We ran DFT (PBEsol) on Nb8Ag (space group I4/mmm) (+0.5% biaxial strain in the (001) plane) and found that its volume is 17.6 Å³ per atom.
We ran DFT (LDA) on K2CdBr2Cl2 (space group C2/m) (-2.25% biaxial strain parallel to (001)) and found that its volume is 27.4 Å³ per atom.
When B4P3N (space group Imm2) is calculated with rVV10, the volume is 14.9 Å³ per atom.
We ran revM06 on CdSc2SeTe3 (space group P1) and found that its volume is 35.0 Å³ per atom.
We ran DFT (LDA) on Ag4NiAu (space group P4/mmm) and found that its volume is 15.1 Å³ per atom.
In experiments on SrAuSb (P63/mmc), the volume is 27.40 Å³/atom (diffraction). We ran DFT (r2SCAN) on SrAuSb (space group P63/mmc) and found that its volume is 28.3 Å³ per atom.
When Zn5Se4Te (space group C2/m) is calculated with DFT (LDA), the volume is 18.9 Å³ per atom.
When In2Te3 (F-43m) is measured, the volume is 35.18 Å³/atom (diffraction). When In2Te3 (space group P21/m) is calculated with SevenNet-0 (machine-learned potential), the volume is 36.9 Å³ per atom.